{"compound": "double perovskite barium magnesium tungstate", "system": "at 2.5 GPa", "method": "DFT-PBEsol", "lattice constant a [Å]": 8.041, "density [g/cm³]": 7.395, "mean distance to the nearest neighbour [Å]": 2.129, "shortest distance from Ba to its first shell of neighbours [Å]": 2.844, "longest distance from Ba to its first shell of neighbours [Å]": 2.844, "change in volume [%]": -1.741, "experiment": "Ba2MgWO6 (Fm-3m) at ambient pressure: a = 8.112 Å (diffraction)"}